First-principles data

| Formula | Space group | System | Theory | Result | measured |
|---|---|---|---|---|---|
| vanadia | I4₁ | - | HSE06 | calculated least direct gap 4.52 eV | V2O5 (Pmmn): smallest direct gap 2.3 eV (powder, diffuse reflectance) |
| lutetium orthoarsenate | I4₁/amd | - | HSE06 | calculated least direct gap 6.03 eV; density 6.86 g/cm³ | - |
| Sr2ZnGe2O7 | P-421m | - | r2SCAN | volume 14.8 Å³/atom | volume 14.75 Å³/atom (diffraction) |
| BaPbCu₄O₄ | P2/c | - | r2SCAN | density 6.85 g/cm³; energy above competing phases 35 meV/atom; cohesive energy 4.29 eV/atom | - |
| Gd₃InSi | Cmmm | - | r2SCAN | density 7.56 g/cm³; energy above competing phases 36 meV/atom; cohesive energy 4.45 eV/atom; states at Fermi level 0.66 per eV per atom | - |
| monoclinic LaBiOS₂ | - | - | r²SCAN+rVV10 | volume 22.9 Å³/atom | - |
| Cu₃Fe₂O₈ | R3m | - | r2SCAN | largest atomic moment 3.52 μB; magnetisation 0.26 T; size of the spin polarisation at Fermi level 100 %; lead of parallel spins over the best other order -107 meV per magnetic atom | - |
| Ag₂HgSnS₄ | I-4 | - | r²SCAN+rVV10 | net moment 0.00 μB/atom | - |
| Fe₂CoRh | Fm-3m | - | r2SCAN | density 9.06 g/cm³; energy above competing phases 33 meV/atom; cohesive energy 5.07 eV/atom; states at Fermi level 0.63 per eV per atom | - |
| thallium manganese trichloride | Imma | - | r²SCAN+U+rVV10 | density 4.91 g/cm³; energy above competing phases 11 meV/atom | TlMnCl3 (phase not stated): density 4.856 g/cm³ (298 K, from lattice constants) |
| TaSCl | P63mc | - | r²SCAN+rVV10 | density 7.17 g/cm³; cohesive energy 5.62 eV/atom | - |
| Cs₅VP₂Cl₂ | P4₂/m | - | r2SCAN | volume 43.0 Å³/atom | - |
| Li₄CoO₄ | Cmcm | compare: mixture | RPBE | volume in RPBE 10.40 Å³ per atom; formation energy in RPBE -1.481 eV per atom; largest moment on an atom in RPBE 2.85 μB | - |
| Cs2NiI6 | Fm-3m | - | r2SCAN | volume 41.1 Å³/atom | - |
| AcBC₂N₂ | P-1 | - | r2SCAN | calculated least direct gap 2.39 eV | - |
| Cs₂CuF₄ | I4/mmm | - | r2SCAN | net moment 0.00 μB/atom | - |
| Ba₃Ru₄As₄ | I-43m | - | PBE | density 7.59 g/cm³; cohesive energy 4.60 eV/atom; states at Fermi level 0.71 per eV per atom | - |
| MnCo2B2 | Cmmm | no spin | r2SCAN | volume 8.3 Å³/atom | - |
| FeIrGe | F-43m | - | PBE | density 10.82 g/cm³; energy above competing phases 103 meV/atom; cohesive energy 5.44 eV/atom; states at Fermi level 0.27 per eV per atom | - |
| inverse Heusler Fe₂CoSi | F-43m | - | r2SCAN | energy of formation -0.32 eV/atom | - |
| Cu₂BrCl | P4/nmm | - | r²SCAN+rVV10 | bulk modulus 26 GPa | - |
| Ba₂CrOsO₆ | P-6m2 | - | r²SCAN+U | calculated band gap 0.87 eV | - |
| NaCo₃CrS₅ | Cm | - | r2SCAN | volume 17.9 Å³/atom | - |
| Pd₂CuGa₆ | P-3m1 | - | r2SCAN | energy of formation -0.33 eV/atom | - |
| UNi3Al2 | P6/mmm | - | r2SCAN | net moment 0.00 μB/atom | - |
| CoIBr | I212121 | - | r2SCAN | volume 33.5 Å³/atom | - |
| ScNiP | P-62m | - | r2SCAN | net moment 0.00 μB/atom | - |
| NaCoF₃ | Pnma | - | r²SCAN+U | density 3.94 g/cm³; energy above competing phases -23 meV/atom | - |
| Er₃InN | Pm-3m | - | PBE | density 9.72 g/cm³; energy above competing phases -92 meV/atom; states at Fermi level 0.38 per eV per atom | - |
| wurtzite-stannite Cu₂CdSiSe₄ | - | - | r²SCAN+rVV10 | energy of formation -0.46 eV/atom | - |
| RbNa₅P₂ | Immm | - | LAK | net moment 0.00 μB/atom | - |
| Na₂NiO₂ | Immm | - | r²SCAN+rVV10 | density 3.79 g/cm³; energy above competing phases 8 meV/atom; cohesive energy 3.98 eV/atom | - |